{"formula": "layered hexagonal AlN doped with 16.7 cat% La, held flat", "case": "clamped to the wurtzite phase's (0001) plane at +3% biaxial strain, one quasi-random Al40La8N48 cell", "xc": "r²SCAN+rVV10", "remark": "not checked against measurements", "lattice constant a [Å]": 3.343, "lattice constant c [Å]": 4.771}
{"formula": "the reaction cyclo[CH(O)CH2CHCHCHCH]* + O* → cyclo[CH(O)CHCHCHCHCH]* + OH* on Rh(111)", "xc": "rev-vdW-DF2", "remark": "this method missed its lab check; a lower path, on which other bonds change too, may exist", "activation barrier from the separately adsorbed reactants [eV]": 1.28}
{"formula": "orthorhombic rhenium boride Re3B", "sg": "Cmcm", "xc": "DFT-PBEsol", "remark": "the lattice has imaginary phonons at 295 K in one or more functionals", "lattice constant a [Å]": 2.8824, "lattice constant b [Å]": 9.3268, "lattice constant c [Å]": 7.2688, "experimental value": "a = 2.89, b = 9.313, c = 7.258 Å (diffraction, on the paper's own axes)"}
{"formula": "a-HfO2 with a surface OH coverage of 6.7 per nm²", "case": "reaction O-H* + HfCp2Cl2 → O-Hf(C5H5)2Cl* + HCl (HfCp2Cl2 = dichlorobis(cyclopentadienyl)hafnium) at a full inhibitor layer of butanethiol (bound by BuSH + OH* → C4H9S* + H2O; 3.3 per nm²), 1.19 nm² cell, gas at 10 Pa", "xc": "transition-state theory on r²SCAN+rVV10", "remark": "not checked against measurements; from a constrained structure, not a true saddle; one patch of a glass that a learned potential made; the products lie above the transition state; the top may be a constrained point on the way into the layer; with estimated vibrations", "log10 of the prefactor of the reaction from the adsorbed state in s⁻¹ (250 °C)": 11.4, "log10 of the rate constant of the reaction from the adsorbed state in s⁻¹ (250 °C)": -4.4}
{"formula": "β-silicon nitride", "case": "missing silicon atom (VSi), net spin 0 μB at charge -2 and 1 μB at charge -3", "xc": "DD-r²SCAN", "mass-weighted displacement ΔQ between the charge states (-2/-3) [amu^½ Å]": 4.10, "largest displacement of an atom between the charge states (-2/-3) [Å]": 0.90}
{"formula": "trisilylamine adsorbed on W(110), with half a layer of O in threefold hollows (2×1)", "case": "coverage 0.88 per nm², intact", "xc": "r²SCAN+rVV10", "remark": "at best metastable, as a reacted form is lower in r2SCAN+rVV10", "deformation energy of the surface [eV]": 0.18, "deformation energy of the adsorbate [eV]": 0.25, "interaction energy of the deformed adsorbate and surface [eV]": -1.42, "nonlocal dispersion term of the adsorption energy [eV]": -0.61}
{"formula": "gas-phase reaction Al(CH3CH(CH2)CH3)2(acac) → Al(CH3CH(CH2)CH3)(acac)(CH3) + CH3CHCH2", "case": "acac: acetylacetonate", "xc": "CCSD(T)//PBE0-D3(BJ)", "remark": "not checked against measurements", "reaction enthalpy at 298 K [kJ/mol]": 78.2}
{"formula": "hexagonal titanium (Ti)", "sg": "P6_3/mmc", "case": "C atoms dispersed at random in the lattice interstices, 12.0 per 100 lattice sites, atoms at rest, averaged over directions", "xc": "LDA + Kubo-Greenwood on PBEsol geometries", "remark": "not checked against measurements", "residual resistivity [μΩ cm]": 131, "residual resistivity per defect concentration [μΩ cm per % of sites]": 11}
{"formula": "bare Mo(110)", "case": "MoO2Cl2 adsorbed on a full inhibitor layer of butyl(dimethylamino)dimethylsilane (bound by SiMe2(nBu)(NMe2) → SiC8H20N* + ½ H2; 2.0 per nm²), 1.54 nm² cell", "xc": "rev-vdW-DF2//r²SCAN+rVV10", "remark": "not checked against measurements; the adsorbed precursor is ionized, so this holds only at about one per cell", "molecular adsorption energy (negative if bound) [eV]": -0.98}
{"formula": "short-circuited IrO2(100)/wz-AlN(0001)/IrO2(100) heterostructure with each electrode terminated by its O plane", "case": "8 cation planes thick, rutile IrO2 strained to fit the film, single domain", "xc": "PBEsol with a finer k-mesh on r²SCAN+rVV10 geometries", "remark": "the same calculation in HSE06 missed its lab check; an electrode reconstructed; an interface reacted", "electron barrier (interface that the polarization points away from) [eV]": 2.99, "electron barrier (interface that the polarization points toward) [eV]": 2.76, "hole barrier (interface that the polarization points away from) [eV]": 1.22, "hole barrier (interface that the polarization points toward) [eV]": 1.45}
{"formula": "gas-phase dissociation Ru(EtCp)Me(CO) → Ru(EtCp)Me + CO", "xc": "r²SCAN-D4//ωB97X-D3(BJ)", "remark": "not checked against measurements", "bond dissociation energy at 0 K [eV]": 2.30}
{"formula": "a-SiO2 with a surface OH coverage of 4.1 per nm²", "case": "reaction O-[C3H9Si]* + RuCp2 → O-Ru(C5H5)* + [C3H9Si]C5H5 (RuCp2 = bis(cyclopentadienyl)ruthenium) at a full inhibitor layer of (dimethylamino)trimethylsilane (bound by SiMe3(NMe2) + H* → SiC3H9* + C2H7N; 2.8 per nm²), 1.45 nm² cell", "xc": "r²SCAN+rVV10", "remark": "not checked against measurements; one patch of a glass that a learned potential made; the slab has a lower form", "reaction energy (from the separated reactants to the adsorbed products) [eV]": 2.39, "reaction energy (from the separated reactants to the separated products) [eV]": 3.57}
{"formula": "AB-type thermal ALD process for CoSi2 (A = Co(Me-amd)2, B = Si3H8) on CoSi2(111) with Si termination", "case": "doses: 10 Pa for 2 s then 100 Pa for 10 s, with 5 s purges, Me-amd: N,N'-dimethylacetamidinate", "xc": "a mean-field microkinetic model on rev-vdW-DF2 (worse than guessing on published processes)", "remark": "this model missed its lab check; growth from the precursor alone may be false; the precursor already loosens a ligand as it lands; the model has no sink for the precursor's carbon, so any that stays limits growth; no growth of CoSi2, with solid C favoured; that may be false, as this functional puts deposition too far uphill", "net Co growth per cycle (100 °C) [atoms/nm²]": 0.00, "net Si growth per cycle (100 °C) [atoms/nm²]": 0.00}
{"formula": "corundum (aluminum oxide)", "case": "hydrogen–nitrogen defect pair (H_{i}–N_{O}), in its lowest form at each charge", "xc": "hybrid DFT (HSE06)", "remark": "the pair may not be bound; not checked against measurements", "transition level above valence band (0/-2) [eV]": 6.88, "pressure coefficient of the transition level's height above the valence band (0/-2) [meV/GPa]": 18, "pressure coefficient of the transition level's depth below the conduction band (0/-2) [meV/GPa]": 33}
{"formula": "polar orthorhombic (Pca21) ZrO2 with Y on 12.5% of the cation sites, Ge on 6.25% of the cation sites and compensating vacancies on 3.12% of the O sites", "case": "stress-free, one quasi-random Zr26Y4Ge2O62 cell, single domain, axis 1 the long one and 3 along the polarization as counted from fluorite", "xc": "DFT-PBEsol", "remark": "not checked against measurements", "piezoelectric constant d31 [pm/V]": 7.5, "piezoelectric constant d32 [pm/V]": -3.5, "piezoelectric constant d15 [pm/V]": 3.2, "piezoelectric constant d24 [pm/V]": 19.6}
{"formula": "scission of the Si-N bond of Si(OH)3-NHSiF3 (a Si3N4 model cluster) by HF2⁻ in aqueous solution", "case": "3 further explicit waters, etchant at 1 mol/L, associative path", "xc": "r²SCAN-D4/SMD//B3LYP-D4", "remark": "this method missed its lab check; the change with temperature is unreliable; a lower path may exist; ωB97M-V's Si-N barriers are far below those from measured etch rates", "log10 of the Eyring rate per bond in s⁻¹ (80 °C, 1 mol/L of etchant)": 1.2}
{"formula": "gaseous BMe(OH2)", "case": "name: aqua(methyl)boron", "xc": "ωB97M-V//ωB97X-D3(BJ)", "ground-state spin multiplicity": 1}
{"formula": "polar o-phase (Pca21) HfO2 (100) film with 6 layers of metal ions and vacuum on both sides", "case": "polar axis c, 1×2 cell, bare, doped with 1 Si for Hf per 51 Å² cell, dopants in the second cation layer", "xc": "one-shot HSE06 on r²SCAN+rVV10 orbitals and geometries", "remark": "not checked against measurements; the doped film is only metastable", "solution energy (taking up α-cristobalite and giving off monoclinic HfO2) [eV per Si]": 0.479}
{"formula": "underdense amorphous InGaZnO4 of density 5.53 g/cm³", "case": "O atom (bonded to 2 Ga and 1 Zn; 2.67 Å from the defect) at an O vacancy holding one H (charge -1; as H on metal; the missing O was bonded to 1 Ga and 2 Zn; nearest metals Ga at 1.6 Å, Zn at 2.4 Å, Zn at 2.8 Å, Zn at 3.3 Å and Ga at 3.3 Å)", "xc": "DFT (r2SCAN)", "remark": "not checked against measurements; a learned potential made the glass; metals trap two of the electrons, and in HSE06 such forms are almost never as stable as charge +1; without the cell's charged background, about 0.2 eV higher per unit of positive charge; with the core hole its sign may differ", "initial-state O 1s binding-energy shift (relative to its element's mean in the defect-free film) [eV]": 0.41, "initial-state O 1s binding-energy shift (relative to the same atom without the defect) [eV]": 0.01}
{"formula": "missing oxygen atom in amorphous In-Ga-Zn oxide with In, Ga and Zn in the atomic ratio 4:2:3", "case": "168-atom sample no. 1", "xc": "HISS", "remark": "a learned potential made the glass; not checked against measurements; corrected for the glass's own relaxation", "transition level below conduction band (+2/0, between each charge's most stable site) [eV]": -0.24}
{"formula": "gaseous HfCl3I⁺", "case": "doublet, cation of: trichloroiodohafnium", "xc": "ωB97X-D3(BJ)", "Hirshfeld charge on the Hf atom [e]": 0.73, "least positive Hirshfeld charge on one Cl atom [e]": -0.07, "most positive Hirshfeld charge on one Cl atom [e]": -0.05, "Hirshfeld charge on the I atom [e]": 0.47, "Hirshfeld spin population on the Hf atom": 0.01, "lowest Hirshfeld spin population on one Cl atom": 0.00}
{"formula": "N vacancy near the interface of pseudomorphic Al0.25Ga0.75N on GaN(0001)", "case": "3.6 Å into the GaN from interface 2, the N face, (000-1), of GaN against Al0.25Ga0.75N, at a site bonded to 4 Ga", "xc": "hybrid DFT (HSE06)", "remark": "one site in one model; this method missed its lab check", "isotropic Ga-69 hyperfine coupling of the atom with the most spin (charge state 0) [MHz]": 871.0}
{"formula": "single Al adatom on monolayer MoS2 under 1.5% of biaxial tension", "xc": "DFT-PBEsol", "remark": "the same calculation in r2SCAN+rVV10 missed its lab check on metal adatoms", "adsorption energy from the free atom (negative if bound) [eV]": -1.784}
{"formula": "the reaction HCl* + O* → OH* + Cl* on Ni/Si-terminated NiSi(111) precovered with 10.4 O per nm²", "case": "1.16 nm² cell", "xc": "RPBE//rev-vdW-DF2", "remark": "not checked against measurements; the surface itself rearranges; the layer rearranges into a lower form than its reference; an adsorbed state may be short-lived; the layer has a lower arrangement that the search missed; the search may have missed a lower arrangement of the layer; may include a further rebuilding of the surface", "reaction energy (each species adsorbed separately) [eV]": -1.07}
{"formula": "gaseous PbS2", "case": "name: lead disulfide", "xc": "ωB97M-V//ωB97X-D3(BJ)", "remark": "not checked against measurements", "vertical ionization energy [eV]": 9.56, "adiabatic ionization energy [eV]": 9.45, "vertical electron affinity [eV]": 1.13, "adiabatic electron affinity [eV]": 2.37}
{"formula": "missing oxygen atom in amorphous In-Ga-Zn oxide with In, Ga and Zn in the atomic ratio 1:1:4", "case": "mean over samples, Fermi level at the conduction band minimum, against ½O2", "xc": "HSE06 (relaxed in HSE06)", "remark": "a learned potential made the glass; not checked against measurements", "formation energy at the most stable site (charge +2) [eV]": 2.26, "formation energy at the most stable site (charge 0) [eV]": 2.51}
{"formula": "the first intermediate in the aqueous cleavage of the Ge-Si bond of GeHF2-SiH3 (a cluster model of SiGe) by HF2⁻", "case": "3 further explicit waters, etchant at 1 mol/L, associative path; at this point: adduct", "xc": "ωB97M-V/SMD//B3LYP-D4", "Ge-Si Wiberg bond order (bond to the leaving group)": 0.94, "intrinsic atomic orbital charge on the central Ge [e]": 1.12, "intrinsic atomic orbital charge on the leaving Si [e]": 0.41}
{"formula": "one Sn atom on free-standing graphene with a divacancy", "xc": "HSE06+rVV10 on r²SCAN+rVV10 geometries", "remark": "not checked against measurements; a trap on the path costs more to leave; the highest hop lies on one face, not in the crossing; leaving the opening costs more", "barrier to pass through the sheet from where it lands [eV]": 0.46}
{"formula": "reaction cyclo[C(CHCH2)CCHCHCH]* → cyclo[C(CH)CCHCHCH]* + CH2* on Si-terminated IrSi(011) (axes b < a < c)", "xc": "rev-vdW-DF2", "C-C distance in the transition state (breaking bond) [Å]": 2.19, "magnitude of the transition state's imaginary frequency (rigid slab) [cm-1]": 447, "net Bader charge on the adsorbate in the transition state [e]": -1.53, "zero-point correction to the forward barrier [eV]": -0.09}
{"formula": "P diffusion in fcc Cu (bulk)", "xc": "DFT (r2SCAN)", "remark": "this method missed its lab check", "migration barrier of the pair of substitutional P and a vacancy on Cu sites [eV]": 0.62, "migration barrier of the P interstitial or interstitialcy [eV]": 0.63}
{"formula": "OH/H-terminated Si(100)-(2×1) (one of each per dimer, all OH on the same side of the dimer row)", "case": "reaction O-H* + SiH3(NiPr2) → O-SiH3* + HNiPr2 (first ligand exchange), 1.18 nm² cell", "xc": "r²SCAN+rVV10", "change in the cell's outward dipole (at the transition state, from the surface before the step) [e Å]": 0.80, "Hirshfeld charge of the reacting O atom (at the transition state) [e]": -0.36, "Hirshfeld charge of the reacting H atom (at the transition state) [e]": 0.09, "Hirshfeld charge of the reacting Si atom (at the transition state) [e]": 0.34, "Hirshfeld charge of the reacting N atom (at the transition state) [e]": -0.07, "change in the cell's outward dipole (after the step, with any gaseous product gone, from the surface before the step) [e Å]": -0.03}
{"formula": "an adlayer of CHC on Al-terminated θ-CuAl2(001)", "case": "1.46 nm² cell", "xc": "rev-vdW-DF2", "remark": "not checked against measurements; the surface itself rearranges; may be far too high, as forms that rebuild the surface were set aside", "mean formation energy per adsorbate (8.2 per nm², against CH4(g) and H2(g)) [eV]": 3.53, "mean formation energy per adsorbate (9.6 per nm², against CH4(g) and H2(g)) [eV]": 3.62}